Computed values

- ZnGa₂GeO₆ [No. 146]: r²SCAN average volume per atom 9.6 Å³/atom
- TeSe3 [P3121]: r²SCAN average volume per atom 30.6 Å³/atom
- SrHfTaVCo₂RuSb₄ [No. 160]: GGA-PBEsol average volume per atom 20.4 Å³/atom
- NiPt4S5 [P42/mmc]: r²SCAN average volume per atom 18.1 Å³/atom
- CoRuBe₈AlSi [No. 160]: r²SCAN average volume per atom 8.8 Å³/atom
- cooperite (PtS): r²SCAN average volume per atom 18.8 Å³/atom [experiment: volume = 18.36 Å³/atom (diffraction)]
- Ag₂PdPtS₄ (silver palladium platinum sulfide) [No. 10]: HSE average volume per atom 20.1 Å³/atom
- Ca₂Ni₃O₈ (calcium nickel oxide) [No. 12]: r2SCAN+U average volume per atom 11.0 Å³/atom
- KNb₃O₆(SeO₃)₂ [No. 155]: r2SCANh average volume per atom 15.2 Å³/atom
- Zr₂BeB₃ (zirconium beryllium boride) [No. 191]: r²SCAN average volume per atom 11.0 Å³/atom
- Sc2C [R-3m]: r²SCAN average volume per atom 17.7 Å³/atom
- Fe₄Co₃IrAl₅Si₃ [No. 160]: GGA-PBEsol average volume per atom 11.1 Å³/atom
- TbRh₃B₂ (terbium rhodium boride) [No. 191]: r2SCAN+rVV10 average volume per atom 13.0 Å³/atom
- SrBi₄Ta₂O₁₁Te [No. 26]: r²SCAN average volume per atom 15.6 Å³/atom
- Mg2NiGa [P63/mmc]: r²SCAN average volume per atom 16.5 Å³/atom
- Rh₁₁VO₁₈ (rhodium vanadium oxide) [No. 143]: r2SCAN+U average volume per atom 10.5 Å³/atom
- Ag₂ZrV₅Te₈ (silver zirconium vanadium telluride) [No. 2]: r²SCAN average volume per atom 25.3 Å³/atom
- PdBi2 [I4/mcm]: r²SCAN average volume per atom 24.5 Å³/atom [experiment: PdBi2 (I4/mmm): volume = 24.46 Å³/atom (diffraction)]
- Hf₁₀CuGa₂Sb₅ (hafnium copper gallium antimonide) [No. 8]: r2SCAN+rVV10 average volume per atom 19.7 Å³/atom
- TiOS [No. 87]: r2SCAN+rVV10 average volume per atom 15.1 Å³/atom
- tetragonal double perovskite Sr₂GaSbO₆: HSE average volume per atom 12.2 Å³/atom
- K₃AlO₃ (potassium aluminum oxide) [No. 12]: r²SCAN average volume per atom 17.1 Å³/atom
- Mg₃GeBr₃ [No. 221]: GGA-PBEsol average volume per atom 24.0 Å³/atom
- SbICl₂ [No. 14]: HSE06+D3 average volume per atom 31.7 Å³/atom